Computed values

Fe2Co in P-3m1, (10-10) surface, 3.4 Å film by DFT (r2SCAN) (remark: doubtful) -> magnetic moment 2.59 μB/atom
Ga5AlN4P2 in P3 by DFT (r2SCAN) -> lattice constant a 5.874 Å, lattice constant c 5.570 Å
orthorhombic beryllium silicon nitride(010) surface in Pna21, t_film = 5.7 Å by hybrid DFT (HSE06) -> electron affinity 2.00 eV
Nb3Ir in Pm-3n, Lu_{Ir} center, 12.5% Lu-doped by DFT (r2SCAN) -> lattice constant a 5.178 Å, mean distance from the doped site to its 12 nearest neighbours 2.960 Å, change in volume per atom 1.686 %
Cs2NiBr5(100) surface in I4mm, t_film = 18.8 Å by DFT-PBEsol -> magnetic moment 0.12 μB/atom
LaRh2Zn5 in Immm, In substituting for Zn (9-fold site), 1 in 20 by hybrid DFT (HSE06) -> substitution energy -0.08 eV
InGa4P4Sb in Cm by DFT (r2SCAN) -> lattice constant a 13.32 Å, lattice constant b 4.007 Å, lattice constant c 9.839 Å, density 4.650 g/cm³, mean distance to the nearest neighbour 2.401 Å, β of the conventional cell 119.6 °
CrRu2 in C2/m, (100) surface, 18.5 Å film by r²SCAN+rVV10 -> theoretical band gap 0.00 eV
In2GaTe3 in I4/mmm, (110) surface, 6.1 Å film by DFT-PBEsol -> surface energy 0.18 J/m2
BaTeI(010) surface in Immm, t_film = 13.0 Å by EV93 -> ionization potential 4.54 eV
Ba2MgZn3Al4 in P-4m2 by DFT (r2SCAN) -> density of states within about 0.4 eV of the Fermi level 0.483 states/eV per atom
CsPbBr3 in Cmcm by r²SCAN+D3(BJ) -> volume 37.6 Å³/atom [measured: CsPbBr3 (Pnma): volume = 39.66 Å³/atom (293 K, diffraction)]